Simulation summary

Compound  Space group  Method  Formation enthalpy [eV/atom]  experiment
ZrBi2  C2/m  r2SCAN+rVV10  -0.4  -
CaY4Rh5  P4/mmm  r²SCAN  -0.8  -
Cu3RuCl2F6  C2/m  r²SCAN  -1.5  -
KAgZnS2  Cmme  r2SCAN+rVV10  -0.9  -
Rh3Ir2Pt3  Immm  r²SCAN  0.0  -
Mg5Pt  Cmcm  r²SCAN  -0.3  -
Li2MnSnO4  I-4m2  r2SCAN+U  -2.1  -
Co2MoAl  P4/mmm  r²SCAN  -0.2  -
Ba2CuAu3Ga4  P-4m2  r²SCAN  -0.5  -
ScNi3  R-3m  r²SCAN  -0.4  -
ScAl3  P6_3/mmc  r²SCAN  -0.5  ScAl3 (L12 ordered cubic, Pm-3m): formation enthalpy = -174 kJ/mol (300 K)
La8RuIr2Pd  P2/m  r²SCAN  -0.5  -
RbK(OH)Cl  P2_1/m  r²SCAN  -1.7  -
Ba8In3Ga2  Cmmm  r²SCAN  -0.4  -
Sc3RuAu2  P4/mmm  r²SCAN  -0.8  -
BaMgAu4Zn2  R-3m  r²SCAN  -0.5  -
Sr2PrPaBi4  P2/m  r2SCAN+rVV10  -0.9  -
YMnGe2  Cmmm  r²SCAN  -0.6  -
NaLiZn2Br6  C2/c  r2SCAN+rVV10  -1.3  -
CuAg3Au2  P-1  r²SCAN  0.0  -
Rb5EuMo4O16  P2/m  r²SCAN  -2.4  -
MgRuIn4  I4/mcm  r²SCAN  -0.1  -
TlVO2(TeO3)  Pna2_1  r²SCAN  -1.7  -
MgAlSi  P4/nmm  r²SCAN  0.0  -